Computed values

r2SCAN gives Cu2GeSe3 (space group Fdd2) (at 4 GPa) a density of electronic states g(E) within roughly 0.4 eV on either side of the Fermi level of 0.102 states/eV per atom.
SCAN gives Pt5Al6 (space group Immm) a ΔEf of -1.20 eV atom⁻¹.
revM06 predicts that sodium cadmium indium sulfide (NaCd2InS4) (space group I-42m) has a theoretical band-gap energy of 3.93 eV.
PBEsol gives rhombohedral BiFeO3 a harmonic mean of the directional hole effective masses of 3.083 m_0 and a largest single-site spin moment (m_max) of 3.610 Bohr magnetons. In experiments on it, the ordered moment is 4.11 μB (rhombohedrally distorted perovskite, single crystal, for Fe).
PBEsol gives zinc zirconium oxide (ZnZrO3) (space group I4/mcm) a ΔEf of -2.26 eV atom⁻¹.
r2SCAN predicts that seifertite (SiO2) (space group Pbcn) has an average volume per atom of 7.7 A^3/atom. Experiment gives SiO2 (P3221) a volume of 12.55 Å³/atom (diffraction).
HSEsol predicts that strontium lanthanum platinum phosphide (SrLaPt2P2) (space group P-3m1) has a theoretical band-gap energy of 0.00 eV.
WC predicts that lead zirconium tin oxide (Pb2ZrSnO6) (space group Pmm2) ((001) plane strained biaxially by +2%) has a theoretical band-gap energy of 2.31 eV.
EAM (force field) predicts that intermetallic Co2NiCu5 (space group C2/m) (remark: without LO-TO splitting) has a maximum zone-center phonon frequency (no LO-TO splitting) of 283 cm^-1.
r2SCAN+rVV10 predicts that Pb2SbTe2Se (space group Pm) has a ρ_calc of 7.356 g/cm³, an average nearest-neighbor distance of 2.871 Å, an a of 9.407 Å, a cell length b of 4.073 Å, a c-axis length of 10.37 Å and a β (conventional cell) of 98.41 deg.
r2SCAN predicts that SrAg4Zn (space group P-6m2) (+3% biaxial strain in the (0001) plane, other dimensions held) has an average nearest-neighbor distance of 2.883 Å, a shortest Zn–neighbor distance in the first coordination shell of 2.764 Å and a maximum first-shell bond length around zinc of 2.764 Å.
r2SCAN predicts that Ge3Si4C3 (space group R3m) (at 1.5 GPa) has an a of 3.416 Å, a c-axis length of 43.93 Å, a ρ_calc of 4.111 g/cm³, an average nearest-neighbor distance of 1.985 Å, a shortest Ge–neighbor distance in the first coordination shell of 2.078 Å and a maximum first-shell bond length around germanium of 2.407 Å.
SevenNet-0 (machine-learned potential) predicts that aluminum silver fluoride (AlAgF6) (space group R-3) has a minimum optical phonon frequency ω_min at the Γ point (imaginary modes negative) of 103.1 cm^-1.
r2SCAN predicts that InGa6As4Sb3 (space group Cm) has an a of 13.94 Å, a cell length b of 4.190 Å, a c-axis length of 12.56 Å, a ρ_calc of 5.451 g/cm³, an average nearest-neighbor distance of 2.514 Å and a β (conventional cell) of 95.59 deg.
rSCAN predicts that magnesium vanadium oxide (MgVO3) (space group Cmcm) ((010) plane strained biaxially by -1%) has an optical reflectance for 589 nm light of 15.16 %, a refractive index at 589 nm of 2.230, a 589 nm extinction coefficient of 0.286, a refractive index at 193 nm of 1.957 and a 193 nm extinction coefficient of 0.902.
PBEsol gives hafnium tantalum aluminum carbide (Hf3TaAl2C2) (space group P-3m1) (P-3m1 atomic arrangement with 17% mixed pairs) a density of electronic states g(E) within roughly 0.4 eV on either side of the Fermi level of 0.316 states/eV per atom and an E − E(P3m1 ordering) of 0.224 meV atom⁻¹.